First-principles data

CsBiMgF6 (space group F-43m) by HSE06 -> calculated band gap 6.8 eV
U3Sb2N3 (space group P4/nmm) by r2SCAN -> volume 20 Å³ per atom
chalcostibite CuSbS2 (space group Pnma) by HSEsol -> volume 21 Å³ per atom [lab value: volume = 20.70 Å³/atom (diffraction)]
RbCa2InBr6 (space group Amm2) by r2SCAN+rVV10 -> energy of formation -1.9 eV per atom
MnAlSi (space group I4mm) by PBE -> density 4.99 g/cm³, energy above competing phases -37 meV/atom, cohesive energy 4.36 eV/atom
half-Heusler LiCaP (space group F-43m) by r2SCANh -> net moment 0.0 μB per atom
TmPd2Sb (space group Fm-3m) by PBE -> energy of formation -0.9 eV per atom
TlCuF3 (space group C2/c) by the learned potential PET-MAD, at its own relaxed structure and not DFT's -> volume in a learned potential, at its own relaxed structure 16.55 Å³ per atom, formation energy in a learned potential, at its own relaxed structures -1.741 eV per atom, energy above rivals in a learned potential, at its own relaxed structures 114 meV per atom
NbRh (space group Pmma) by PBE -> density 10.19 g/cm³, energy above competing phases 21 meV/atom, cohesive energy 6.76 eV/atom, states at Fermi level 1.01 per eV per atom
Cr3Si11O16Se9 (space group P-3m1) by r2SCAN -> largest atomic moment 2.91 μB, magnetisation 0.00 T, lead of parallel spins over the best other order -26 meV per magnetic atom
Ac2BiSb (space group R-3m) by r2SCAN+rVV10 -> energy of formation -1.4 eV per atom
Tl2BaO4 (space group Pnma) by r2SCAN -> energy of formation -1.4 eV per atom
IrPtBe2 (space group Fm-3m) by PBE -> energy of formation -0.7 eV per atom
NdRh2Ge2 (space group I4/mmm) by PBE -> volume 18 Å³ per atom [lab value: volume = 17.87 Å³/atom (diffraction)]
Hf8B3Te6 (space group R-3m) by r2SCAN+rVV10 (remark: the magnetic order is undecided) -> largest atomic moment 0.36 μB, magnetisation 0.06 T, size of the spin polarisation at Fermi level 2 %, lead of parallel spins over the best other order -0.1 meV per magnetic atom
Mn2NiIr (space group P4/mmm) by r2SCAN -> density 11.68 g/cm³, energy above competing phases 7 meV/atom, cohesive energy 4.93 eV/atom, states at Fermi level 0.86 per eV per atom